NiNb2O6 (space group Cmmm) by HSE06 hybrid DFT (remark: not the ground state) => largest spin moment on one atom 1.732 μB
Sc3CoPt2 (space group P4/mmm), at 4 GPa by r2SCAN-L (remark: doubtful) => largest spin moment on one atom 1.137 μB
GaCoB2O6 (space group No. 148), spins ferromagnetic by LDA+U => largest spin moment on one atom 3.017 μB
γ-manganese sulfide (space group No. 186), spins up-down-up-down by HSE12s => largest spin moment on one atom 4.526 μB; vs expt.: MnS (wurtzite, P63mc): ordered moment 5 μB (for Mn)
BiMnKCl6 (space group No. 149), spins alternating (0001) planes by HSE06 hybrid DFT => largest spin moment on one atom 4.577 μB
WCoY2O6 (space group No. 148), on the lattice of Y2CoCrO6 by r2SCAN meta-GGA => largest spin moment on one atom 1.980 μB
CsNiO2 (space group Cmcm), spins alternating (110) planes by DFT (PBEsol) => largest spin moment on one atom 0.604 μB, energy relative to the ferromagnetic start -1.78 meV per Ni atom
CoLu (space group No. 166) by HSE06 hybrid DFT => largest spin moment on one atom 1.967 μB
CrAsSe4 (space group C2/m), spins parallel by r2SCAN+rVV10 => largest spin moment on one atom 2.862 μB
MnHgNa2Cl6 (space group No. 146), spins alternating (10-11) planes by HSE06 hybrid DFT => largest spin moment on one atom 4.567 μB
ZnRuLaSr3O8 (space group No. 38), +1.6% biaxial strain in the (100) plane by DFT (PBEsol) => largest spin moment on one atom 1.405 μB, energy relative to the unstrained cell 4.161 meV/atom, mean in-plane stress, positive in tension 3.159 GPa
NiMoF6 (space group R-3), -1.2% uniaxial strain along [0001] by DFT (PBEsol) => largest spin moment on one atom 1.514 μB, energy relative to the unstrained cell 0.335 meV/atom, uniaxial stress, positive in tension -0.688 GPa
MoZrTi2Se8 (space group No. 10) by HSEsol => largest spin moment on one atom 1.464 μB
V3Se4 (space group No. 2), +2.25% uniaxial strain along [100], other dimensions held by HSE12s => largest spin moment on one atom 2.365 μB
VW2Se4Te2 (space group No. 156) by r2SCAN+D3(BJ) => largest spin moment on one atom 1.160 μB
NpF4 (space group I41/amd) by r2SCAN meta-GGA => largest spin moment on one atom 2.603 μB
MnPdO4 (space group C2/m) by rev-vdW-DF2 => largest spin moment on one atom 2.786 μB
Mn2O3 (manganese(III) oxide) (space group No. 148), -1% biaxial strain in the (0001) plane by SCAN+rVV10 => largest spin moment on one atom 4.642 μB; vs expt.: unstrained Mn2O3 (Pbca): ordered moment 3.1 μB (for Mn, 2 K, neutron powder diffraction)
cubic cobalt(II) oxide (space group No. 225), +1.6% biaxial strain in the (110) plane, other dimensions held by HSE06 hybrid DFT (remark: not the ground state) => largest spin moment on one atom 2.715 μB; vs expt.: unstrained CoO (rock salt, Fm-3m): ordered moment 3.8 μB (for Co)
SnCoCl6 (space group No. 148) by N12 => largest spin moment on one atom 2.371 μB
AgMoCl6 (space group No. 148), +1% uniaxial strain along [1-100] by HSE06 hybrid DFT => largest spin moment on one atom 0.785 μB
ludlockite Fe4PbAs10O22 by DFT-LDA (remark: not the ground state) => largest spin moment on one atom 3.659 μB
TiInTlKCl6 (space group No. 146) by HSE06 hybrid DFT => largest spin moment on one atom 0.880 μB
Ta2VO6 (space group P42/mnm), +2% biaxial strain in the (001) plane by r2SCANh (remark: not the ground state) => largest spin moment on one atom 2.515 μB, median energy of the optical transitions 6.444 eV